| formula | space group | measured | functional | result |
|---|---|---|---|---|
| lead diiodide | P63/mmc, no. 194 | PbI2 (hexagonal, P-3m1): band gap 2.3 eV (300 K, direct); PbI2 (hexagonal, layered, P-3m1): density 6.2 g/cm³ | HSE06+D3 | calculated Eg^dir 2.88 eV; crystal density 6.41 g cm⁻³; formation energy with respect to competing phases 83 meV atom⁻¹ |
| ordered CuI0.5Br0.5 | I-42d, no. 122 | - | HSE | calculated Eg^dir 2.46 eV |
| ScSnO(BO3) | Pnma | - | HSE | calculated Eg^dir 3.94 eV |
| sodium copper zirconium selenide (NaCuZrSe3) | Pnma, no. 62 | optical gap 1.0 eV (at an unstated temperature, by diffuse reflectance, on a powder) | HSE | calculated Eg^dir 1.04 eV |
| CsUO3I | Cmcm | - | r²SCAN | calculated Eg^dir 1.85 eV |
| Tl2SnF6 | P-3m1 | - | HSE | calculated Eg^dir 5.44 eV |
| BaHSCl | C2/m, no. 12 | - | HSE | calculated Eg^dir 5.06 eV |
| NH4Cl3 | R3m, no. 160 | - | HSE | calculated Eg^dir 3.96 eV |
| zinc diiodide | I-42d, no. 122 | ZnI2 (I41/acd): band gap 4.75 eV | r²SCAN+rVV10 | calculated Eg^dir 3.39 eV |
| Ca3SnS4 | Pmmm | - | HSE | calculated Eg^dir 2.04 eV; crystal density 3.21 g cm⁻³; formation energy with respect to competing phases 39 meV atom⁻¹ |
| KLi2P | Pmmn | - | HSE | calculated Eg^dir 1.69 eV |
| KB2PO6 | Pna21 | - | r²SCAN+rVV10 | calculated Eg^dir 6.21 eV |